Computed values

1. orthorhombic HgZn2Se3 [Imm2]: HSE06 calculated band gap 1.31 eV
2. tetragonal SrMg3SiN4 [I4_1/a]: HSE06 calculated band gap 3.80 eV [experimental value: optical gap 3.9 eV (tetragonal, UCr4C4-type)]
3. MgBeTe2 [Pna21]: r2SCAN calculated band gap 2.96 eV
4. LaTiO2N [I212121]: HSE06+D3 calculated band gap 2.34 eV
5. monoclinic TlCa2IrO6 [C2/m]: HSE06 calculated band gap 1.89 eV
6. monoclinic BiNiO3 (bismuth nickel oxide) [P2_1/c]: r2SCAN+rVV10 calculated band gap 0.00 eV [experimental value: BiNiO3 (triclinic distorted perovskite, P-1): band gap 1.1 eV (powder, soft X-ray emission and absorption)]
7. orthorhombic CuP2Se [Pbca]: HSE06 calculated band gap 1.52 eV
8. rhombohedral TlLaS2 [R-3m]: G0W0 with spin-orbit coupling calculated band gap 2.93 eV
9. CuZn2GaS4 [I-42m]: HSE06 calculated band gap 2.63 eV
10. rhombohedral RbIrS2 [R-3m]: HSE06 calculated band gap 2.29 eV
11. tetragonal ordered Hg0.5Cd0.5Te [P-4m2]: r2SCAN+rVV10 calculated band gap 0.30 eV
12. hexagonal LaHCl2 [P6_3/mmc]: DD-r2SCANH with spin-orbit coupling calculated band gap 6.93 eV
13. monoclinic NiNb2O6 (nickel(II) niobate) [C2/c]: r2SCAN+U calculated band gap 3.34 eV [experimental value: NiNb2O6 (columbite-type orthorhombic, Pbcn): band gap 2.2 eV]
14. Sc4GeS2 [Pnma]: r2SCAN calculated band gap 0.00 eV
15. tetragonal LaVO4 [I41/amd]: DD-r2SCANH with spin-orbit coupling calculated band gap 5.67 eV [experimental value: LaVO4 (monoclinic monazite, P21/c): band gap 3.5 eV (powder)]
16. trigonal BaCoTeO6 [P312]: r2SCAN+U calculated band gap 1.91 eV
17. SnTe [Pnma]: HSE06 calculated band gap 0.47 eV [experimental value: SnTe (Fm-3m): band gap 0.3 eV (0 K)]
18. AgGaTeSe [I212121]: an optimally tuned hybrid with spin-orbit coupling calculated band gap 1.42 eV
19. spinel cadmium iron oxide [Fd-3m]: PBE0 calculated band gap 4.17 eV [experimental value: band gap 2.3 eV]
20. claudetite II (diarsenic trioxide): DD-r2SCANH with spin-orbit coupling calculated band gap 5.54 eV [experimental value: band gap 4.0 eV (monoclinic)]
21. triclinic FeS2O6 (ferrous dithionate) [P-1]: r2SCAN+U calculated band gap 3.14 eV
22. monoclinic Y4C7 [P2_1/c]: HSE06 calculated band gap 1.19 eV
23. epsilon-indium sulphide: HSE06 calculated band gap 1.46 eV [experimental value: In2S3 (beta, tetragonal, I41/amd): band gap 2.0 eV (single crystal, optical absorption)]
24. manganochromite (manganese(II) chromite): HSE06 calculated band gap 3.82 eV [experimental value: band gap 2.5 eV (single crystal, 10 K, optical conductivity onset from reflectivity)]